[PET-OMat-S (machine-learned potential)] Hf2Au8Zn (Immm): volume per atom = 18.4 Å³/atom
[PET-OMAD-S (machine-learned potential)] cubic CsCdCl3: volume per atom = 28.2 Å³/atom [observed: volume 28.12 Å³/atom (diffraction)]
[PET-OMAD-S+D3(BJ) (machine-learned potential)] orthorhombic KNbO3 (#38): volume per atom = 12.6 Å³/atom [observed: volume 12.94 Å³/atom (diffraction)]
[DFT-PBEsol] tetragonal V2CuPtPd12 (#139): volume per atom = 14.1 Å³/atom
[SevenNet-l3i5 (machine-learned potential)] tetragonal TiPt6Ga (#123): volume per atom = 15.4 Å³/atom
[DFT-PBEsol] Li2NbVS4 (Amm2) (remark: doubtful: it relaxed to a cell whose proportions differ from the given one's by over 8%): volume per atom = 14.7 Å³/atom
[SevenNet-l3i5 (machine-learned potential)] NiV2Se4 (C2/m): volume per atom = 17.3 Å³/atom [observed: volume 17.41 Å³/atom (diffraction)]
[DFT (r2SCAN)] monoclinic PdNi2Sn4 (#12): volume per atom = 18.7 Å³/atom
[DFT-PBEsol] monoclinic CsMgKTe2 (#12): volume per atom = 42.4 Å³/atom
[MACE-MPA-0 (machine-learned potential)] Ba2HgO3 (C2/c): volume per atom = 20.9 Å³/atom
[r2SCAN+D3(BJ)] monoclinic W2SeTe3 (#6): volume per atom = 25.3 Å³/atom
[DFT (r2SCAN)] triclinic Mg2HfTiP4 (#2): volume per atom = 17.9 Å³/atom